Calculated properties

| Formula | Space group | System | Functional | Remark | Calculated electronic band gap [eV] | experimental value |
|---|---|---|---|---|---|---|
| GaNbO4 | F-43m | +1.5% uniaxial strain along [110] | LDA | - | 4.9 | - |
| CaCdZn2S4 | Amm2 | +1.5% axial strain along [100] at fixed cross-section | vdW-DF-cx | - | 1.6 | - |
| tetragonal scheelite BiVO4 | - | - | HISS | - | 3.8 | - |
| Ga2O3 | R3m | - | HSE06 | - | 3.7 | Ga2O3 (monoclinic, C2/m): band gap 4.9 eV |
| Cd2Zn2SeTe3 | R3m | - | optB86b-vdW | - | 0.4 | - |
| Zn2GeSiN4 | I-42m | -1% [001] uniaxial strain | evGW0@r²SCAN | - | 3.6 | - |
| HfZrSe2Te2 | P3m1 | - | r²SCAN+rVV10 | - | 0.0 | - |
| NaIrTe2 | P-3m1 | - | HISS | - | 1.6 | - |
| Ir4BiSb3P4 | P1 | - | PBEsol | - | 0.6 | - |
| SrN6 | Fddd | at 7.5 GPa | HSE06 | - | 5.0 | - |
| Pt2Ni4Al3Ge3 | I4/mmm | - | HSE06 | - | 0.0 | - |
| rock-salt ZnO | - | - | GLLB-SC | - | 2.2 | ZnO (phase not stated): band gap 3.37 eV (bulk literature value) |
| SrCa2LaNi | P4/mmm | -1.5% (100) biaxial strain | PBEsol | - | 0.0 | - |
| MgLuNS | P4/mmm | fixed MgScNS cell | HSE06 | - | 1.5 | - |
| GaAl5N5Sb | R3 | - | HSE06 | - | 1.8 | - |
| Mg5GaSn | P4/mmm | - | LDA | - | 0.0 | - |
| Mn2AlB2 MAB phase | Cmmm | +3% biaxial strain in the (001) plane, other dimensions held | r²SCAN | - | 0.0 | unstrained Mn2AlB2 (Cmmm): band gap 0 eV (metallic, no gap) |
| Bi2O2Te | I4/mmm | +0.8% (110) biaxial strain | r²SCAN | doubtful: the gap is so narrow that the bands may be crossed or inverted | 0.1 | - |
| Mg2HgZnSe4 | P-4m2 | - | BEEF-vdW | - | 1.0 | - |
| CsKAuP | P21/m | - | HSE06 | - | 1.3 | - |
| InGeS3 | C2/m | - | M06 | - | 2.1 | - |
| SrCu2SiSe2Te2 | C2 | fixed BaCu2SiSe2Te2 cell | PBEsol | - | 0.9 | - |
| In4AlN5 | Imm2 | - | SCAN | - | 0.3 | - |
| Ta2Nb4MoW5 | Cm | - | HSE06 | - | 0.0 | - |